Task: estimate the r2SCAN+rVV10 result for Sn5PbO8 (P-1).
Answer: mass density 6.597 g/cm³, mean NN distance 2.073 Å, unit cell dimension a 4.897 Å, lattice parameter b 5.852 Å, c 8.187 Å and mean separation ⟨d⟩ between tin and its 3 closest neighbors 2.085 Å

Task: estimate the r2SCAN result for ordered HgS$_{0.75}$Se$_{0.25}$ (P3m1, No. 156).
Answer: mass density 7.543 g/cm³, mean NN distance 2.581 Å, unit cell dimension a 4.235 Å, c 13.86 Å and ⟨d⟩ from the Hg site to its 4 NNs 2.596 Å

Task: estimate the r2SCAN result for Ti$_3$TaAl$_2$N$_2$ (P3m1, No. 156).
Answer: mass density 6.373 g/cm³, mean NN distance 2.273 Å, unit cell dimension a 2.979 Å, c 13.78 Å and ⟨d⟩ from the Ta site to its 3 NNs 2.175 Å

Experimentally, Zn2P2O7 (C2/c) has a density of 4.1 g/cm³ (α, directly measured density) and b = 8.273 Å (powder XRD, on the paper's own axes).
Q: What does r2SCAN give for zinc diphosphate (C2/c, No. 15)?
A: The mass density is 4.147 g/cm³, the mean NN distance is 1.602 Å, the unit cell dimension a is 6.780 Å, the lattice parameter b is 8.258 Å, the c is 9.124 Å and the ∠(a, c) of the conventional cell is 107.2 °.

Task: estimate the r2SCAN result for HfTiCoNi (Amm2, No. 38).
Answer: mass density 9.809 g/cm³, mean NN distance 2.563 Å, unit cell dimension a 4.036 Å, lattice parameter b 3.017 Å, c 9.564 Å and ⟨d⟩ from the Ti site to its 7 NNs 2.587 Å

Q: What does r2SCAN give for La$_2$HfZn$_3$In$_6$ (C2/m, No. 12)?
A: The mass density is 7.973 g/cm³, the mean NN distance is 3.060 Å, the unit cell dimension a is 11.21 Å, the lattice parameter b is 6.384 Å, the c is 7.806 Å and the ∠(a, c) of the conventional cell is 90.79 °.

Q: What does r2SCAN give for Mg2CdZnS4 (P-42m)?
A: The mass density is 3.272 g/cm³, the mean NN distance is 2.403 Å, the unit cell dimension a is 5.663 Å, the c is 5.612 Å, the mean separation ⟨d⟩ between magnesium and its 4 closest neighbors is 2.447 Å and the mean separation ⟨d⟩ between cadmium and its 4 closest neighbors is 2.532 Å.

Task: estimate the r2SCAN result for Cs$_2$TlInBr$_4$ (P2/m, No. 10).
Answer: mass density 4.413 g/cm³, mean NN distance 3.436 Å, unit cell dimension a 8.516 Å, lattice parameter b 4.950 Å, c 8.572 Å and ∠(a, c) of the conventional cell 109.6 °

Measurements on Ag2ZnSiS4 (monoclinic, Pc) find a density of 4.366 g/cm³ (calculated from X-ray cell).
Task: estimate the r2SCAN result for kesterite Ag$_2$ZnSiS$_4$.
Answer: mass density 4.371 g/cm³, mean NN distance 2.268 Å, unit cell dimension a 5.705 Å, c 10.21 Å and ⟨d⟩ from the Si site to its 4 NNs 2.137 Å

Q: What does r2SCAN give for RbReCl$_6$ (R$\bar{3}$, No. 148)?
A: The mass density is 3.713 g/cm³, the mean NN distance is 2.467 Å, the unit cell dimension a is 9.348 Å, the c is 8.587 Å and the ⟨d⟩ from the Rb site to its 12 NNs is 3.566 Å.

Q: What does PBEsol give for Li$_2$CuSb (F$\bar{4}$3m, No. 216)?
A: The mass density is 5.406 g/cm³, the mean NN distance is 2.709 Å, the unit cell dimension a is 6.255 Å and the ⟨d⟩ from the Cu site to its 8 NNs is 2.709 Å.

Q: What does PBEsol give for YNiGa (P6$_3$/mmc, No. 194)?
A: The mass density is 6.718 g/cm³, the mean NN distance is 2.621 Å, the unit cell dimension a is 4.216 Å, the c is 6.980 Å and the ⟨d⟩ from the Ga site to its 3 NNs is 2.434 Å.

Task: estimate the r2SCAN result for YSi$_2$TaO$_8$ (I$\bar{4}$, No. 82).
Answer: mass density 6.322 g/cm³, mean NN distance 1.733 Å, unit cell dimension a 4.733 Å, c 10.65 Å and ⟨d⟩ from the Y site to its 8 NNs 2.310 Å

Task: estimate the r2SCAN result for TiV$_5$C$_3$ (R3, No. 146).
Answer: mass density 5.626 g/cm³, mean NN distance 2.024 Å, unit cell dimension a 5.027 Å, c 13.70 Å and ⟨d⟩ from the V site to its 3 NNs 2.021 Å

Q: What does r2SCAN give for Pd$_4$Cu (I4/mmm, No. 139)?
A: The mass density is 11.39 g/cm³, the mean NN distance is 2.664 Å, the unit cell dimension a is 2.745 Å, the c is 18.93 Å and the ⟨d⟩ from the Pd site to its 12 NNs is 2.741 Å.

Task: estimate the r2SCAN result for ZnHfS2O (Cc).
Answer: mass density 6.177 g/cm³, mean NN distance 2.148 Å, unit cell dimension a 10.14 Å, lattice parameter b 6.278 Å, c 7.258 Å and ∠(a, c) of the conventional cell 131.1 °

Q: What does r2SCAN give for Ca$_2$FeWO$_6$ (Fm$\bar{3}$m, No. 225)?
A: The mass density is 5.803 g/cm³, the mean NN distance is 2.092 Å, the unit cell dimension a is 7.808 Å and the ⟨d⟩ from the Ca site to its 12 NNs is 2.761 Å.

Q: What does r2SCAN give for LaYNi$_2$ (Pm, No. 6)?
A: The mass density is 6.741 g/cm³, the mean NN distance is 2.751 Å, the mean separation ⟨d⟩ between lanthanum and its 7 closest neighbors is 2.949 Å and the mean separation ⟨d⟩ between yttrium and its 7 closest neighbors is 2.932 Å.

Q: What does r2SCAN give for Ba3SrSi8 (R32)?
A: The mass density is 4.021 g/cm³, the mean NN distance is 2.736 Å, the unit cell dimension a is 9.439 Å, the c is 11.63 Å, the mean separation ⟨d⟩ between barium and its 8 closest neighbors is 3.387 Å and the mean separation ⟨d⟩ between strontium and its 8 closest neighbors is 3.334 Å.

Task: estimate the r2SCAN result for Be$_3$CdS$_4$ (P$\bar{4}$3m, No. 215).
Answer: mass density 3.273 g/cm³, mean NN distance 2.198 Å, unit cell dimension a 5.140 Å, mean separation ⟨d⟩ between cadmium and its 4 closest neighbors 2.440 Å and mean separation ⟨d⟩ between beryllium and its 4 closest neighbors 2.164 Å

Task: estimate the r2SCAN result for In$_3$Ga$_4$P$_7$ (R3m, No. 160).
Answer: mass density 4.414 g/cm³, mean NN distance 2.399 Å, unit cell dimension a 3.990 Å, c 68.77 Å and ⟨d⟩ from the P site to its 4 NNs 2.449 Å

Q: What does r2SCAN give for MgCdSn$_2$SbAs$_3$ (Cm, No. 8)?
A: The mass density is 5.070 g/cm³, the mean NN distance is 2.635 Å, the unit cell dimension a is 8.626 Å, the lattice parameter b is 8.727 Å, the c is 7.607 Å and the ∠(a, c) of the conventional cell is 124.5 °.

Q: What does r2SCAN give for ordered Ta$_{2.5}$Nb$_{0.5}$N$_5$ (Amm2, No. 38)?
A: The mass density is 9.232 g/cm³, the mean NN distance is 1.995 Å, the unit cell dimension a is 10.30 Å, the lattice parameter b is 3.871 Å, the c is 10.27 Å and the mean separation ⟨d⟩ between tantalum and its 6 closest neighbors is 2.087 Å.

Q: What does r2SCAN give for TiLi (P4/nmm, No. 129)?
A: The mass density is 2.416 g/cm³, the mean NN distance is 2.777 Å, the unit cell dimension a is 2.811 Å, the c is 9.538 Å and the ⟨d⟩ from the Li site to its 12 NNs is 3.093 Å.